First-principles data

compound, space group, system, method, cell volume per atom [Å^3/atom], expt.
Ta2TeSe3, R3m, -, optB86b-vdW, 23.1, -
K2BiAs, P212121, -, r2SCAN+rVV10, 35.2, -
Nb2Ni2In, P4/mbm, -, r2SCAN meta-GGA, 15.4, -
ThMnNi4, Pmma, -, r2SCAN meta-GGA, 14.5, -
Cs4Cr3Cl12, Cm, -, r2SCAN+U, 28.5, -
PdVS2, P63/mmc, -, r2SCAN meta-GGA, 15.9, -
CsBiSc2Se6, Cm, -, HSE06+D3, 26.8, -
NaReO4, P-43m, -, r2SCAN meta-GGA, 16.5, -
ZnBe3O4, Pmn21, -, r2SCAN meta-GGA, 7.9, -
BeAlThN3, Cmcm, -, DFT (PBE), 10.6, -
Li2GeO3, Cmc21, -, DFT (PBE), 11.0, volume 10.66 Å³/atom (diffraction)
HgPtO2, P21/c, spin-restricted, r2SCAN+D4, 14.8, -
Sc3Os2B, Fd-3m, -, r2SCAN meta-GGA, 16.7, -
PbLuO2F, Pnma, -, r2SCAN meta-GGA, 16.5, -
LiCrMoCl7, C2, -, r2SCAN meta-GGA, 22.4, -
TlUS3, R-3, -, r2SCAN+rVV10, 29.2, -